Computed values

Ag₂PtPd intermetallic (P4/mmm, tetragonal) was studied in DFT-PBEsol (remark: without LO-TO splitting), where its highest optical phonon frequency at Γ equals 198 cm-1. As measured, unstrained InS (Pnnm) has a highest zone-centre phonon of 317.6 cm⁻¹ (single crystal, 300 K, Raman scattering). Within HSE06+D3, indium sulfide (InS) (R3̄m, rhombohedral) (+4.5% [112̄0]/[0001] shear strain) (remark: without LO-TO splitting) is found to have a highest optical phonon frequency at Γ of 299 cm-1. Within r2SCAN+rVV10, SnSTe (P6₃mc, hexagonal) (remark: without LO-TO splitting) is found to have a highest optical phonon frequency at Γ of 286 cm-1. Within DFT-PBEsol, Co₄Ni₅ intermetallic (I4/mmm, tetragonal) (remark: without LO-TO splitting) is found to have a highest optical phonon frequency at Γ of 289 cm-1. LiHgBr3 (C2/m) (-0.5% biaxial strain in the (001) plane) was studied in HSE06+D3(BJ) (remark: without LO-TO splitting), where its highest optical phonon frequency at Γ equals 294 cm-1. Au2AgNiIn2 (C2) was studied in DFT-r2SCAN (remark: without LO-TO splitting), where its highest optical phonon frequency at Γ equals 218 cm-1. Rb₂Li₂GeO₄ (C2/m, monoclinic) (lattice parameters set to Rb₂Li₂PbO₄ values) was studied in DFT-PBEsol (remark: without LO-TO splitting), where its highest optical phonon frequency at Γ equals 658 cm-1. MnCoP4 (P2/m) was studied in DFT-r2SCAN (remark: without LO-TO splitting), where its highest optical phonon frequency at Γ equals 478 cm-1. titanium cadmium nitride (Ti₂CdN) (Cmcm, orthorhombic) was studied in PET-OMat-S (machine-learned potential) (remark: without LO-TO splitting), where its highest optical phonon frequency at Γ equals 589 cm-1. strontium indium oxide (Sr₂In₂O₅) (P4/mmm, tetragonal) was studied in DFT-r2SCAN (remark: without LO-TO splitting), where its highest optical phonon frequency at Γ equals 734 cm-1. Within PET-OMAD-S (machine-learned potential), VAu (P21/m) (remark: without LO-TO splitting) is found to have a highest optical phonon frequency at Γ of 281 cm-1. BiBr3 (C2/m) (+1% biaxial strain in the (001) plane, other dimensions held) was studied in r2SCAN+rVV10 (remark: without LO-TO splitting), where its highest optical phonon frequency at Γ equals 165 cm-1. In experiments on unstrained GaN (P63mc), the highest zone-centre phonon is 692 cm⁻¹ (300 K, inelastic x-ray scattering). Within GFN1-xTB (tight binding), wurtzite GaN (P63mc) (+4.5% shear strain between [1-100] and [11-20]) (remark: without LO-TO splitting) is found to have a highest optical phonon frequency at Γ of 461 cm-1. When ZnGa2Se4 (alloy, I-42m) is measured, the highest zone-centre phonon is 260.4 cm⁻¹ (room-temperature Raman). Within DFT-HSE06, zinc gallium selenide (ZnGa₂Se₄) (P4̄2m, tetragonal) (remark: without LO-TO splitting) is found to have a highest optical phonon frequency at Γ of 274 cm-1. sodium gallium hydride (NaGaH₄) (F4̄3m, cubic) was studied in r2SCAN+D4 (remark: without LO-TO splitting), where its highest optical phonon frequency at Γ equals 1940 cm-1. scandium gallium nitride (Sc₄Ga₃N₇) (R3̄m, rhombohedral) was studied in DFT-PBEsol (remark: without LO-TO splitting), where its highest optical phonon frequency at Γ equals 676 cm-1. potassium tin hydride (KSnH) (P2₁/m, monoclinic) was studied in PET-MAD-S 1.6 (machine-learned potential) (remark: without LO-TO splitting), where its highest optical phonon frequency at Γ equals 1542 cm-1. SrMg₂TeO₆ (R3̄, rhombohedral) was studied in DFT-HSE06 (remark: without LO-TO splitting), where its highest optical phonon frequency at Γ equals 767 cm-1. Within DFT-r2SCAN, Nb₂BC (Amm2, orthorhombic) (lattice parameters set to V₂BC values) (remark: without LO-TO splitting) is found to have a highest optical phonon frequency at Γ of 814 cm-1. Within rVV10, ordered BiSI₀.₇₅Cl₀.₂₅ (Cm, monoclinic) (remark: without LO-TO splitting) is found to have a highest optical phonon frequency at Γ of 238 cm-1. tantalum selenide (Ta₂Se) (P4/nmm, tetragonal) ((001)-plane biaxial strain: +1%) was studied in rVV10 (remark: without LO-TO splitting), where its highest optical phonon frequency at Γ equals 206 cm-1. Within HSEsol, Sr2LaFeO6 (Fm-3m) (remark: not the ground state; without LO-TO splitting) is found to have a highest optical phonon frequency at Γ of 782 cm-1. Within PET-OMat-S (machine-learned potential), WRuCoNi intermetallic (Pmmm, orthorhombic) (remark: without LO-TO splitting) is found to have a highest optical phonon frequency at Γ of 248 cm-1. Within DFT-PBEsol, sodium rhodium selenide (NaRhSe₂) (R3̄m, rhombohedral) (lattice parameters set to NaRhS₂ values) (remark: without LO-TO splitting) is found to have a highest optical phonon frequency at Γ of 282 cm-1.